Calculated properties

When unstrained Co2B (I4/mcm) is measured, the band gap is 0 eV (a metal, no gap). hybrid DFT (HSE06) gives Co$_2$B (space group I4/mcm, no. 140) (-0.8% biaxial strain in the (001) plane) a calculated band gap of 0.00 eV.
DFT (r2SCAN) predicts that SrZnGa2O5 (space group C2) has a calculated band gap of 2.32 eV.
hybrid DFT (HSE06) predicts that Sc$_4$PSe$_3$ (space group Pm$\bar{3}$m, no. 221) has a calculated band gap of 0.00 eV.
HSE06+D3 gives SrOBr (space group C2/m, no. 12) a calculated band gap of 5.05 eV.
Experiment gives unstrained ZnTe (F-43m) a band gap of 2.3 eV (bulk). DD-RSH-CAM gives ZnTe (+3% shear strain between [001] and [110]) a calculated band gap of 2.30 eV.
WC gives ordered In$_{0.75}$Al$_{0.25}$Bi (space group P$\bar{4}$m2, no. 115) a calculated band gap of 0.00 eV.
HISS gives Ti4AlAsN2 (space group P-6m2) a calculated band gap of 0.00 eV.
hybrid DFT (HSE06) predicts that In$_3$P$_2$As (space group Cm, no. 8) has a calculated band gap of 0.97 eV.
r2SCAN+D3(BJ)-ATM predicts that Al$_2$Ga$_2$SiO$_8$ (space group C2/m, no. 12) has a calculated band gap of 4.17 eV.
DD-PBE0 gives NaAlSbH (space group P63mc) (on the lattice of NaAlAsH) a calculated band gap of 1.68 eV.
MS0 gives HgZn$_2$S$_3$ (space group R3m, no. 160) a calculated band gap of 1.11 eV.
MGGAC gives GaAl$_5$N$_5$P (space group P3m1, no. 156) (+1% biaxial strain in the (0001) plane) a calculated band gap of 0.00 eV.
hybrid DFT (HSE06) predicts that CuTlGeS$_4$ (space group I$\bar{4}$, no. 82) has a calculated band gap of 1.55 eV.
r2SCAN+rVV10 gives CuSiSO$_2$ (space group Pmc2$_1$, no. 26) (at 4 GPa) a calculated band gap of 0.00 eV.
In the lab, unstrained SnTiO3 (R-3) shows a band gap of 1.82 eV (powder, diffuse reflectance). LDA+U predicts that SnTiO$_3$ (space group P2$_1$/m, no. 11) (+2.4% biaxial strain in the (010) plane, other dimensions held) has a calculated band gap of 2.38 eV.
hybrid DFT (HSE06) gives BaAu$_2$SnTe$_4$ (space group I222, no. 23) a calculated band gap of 0.90 eV.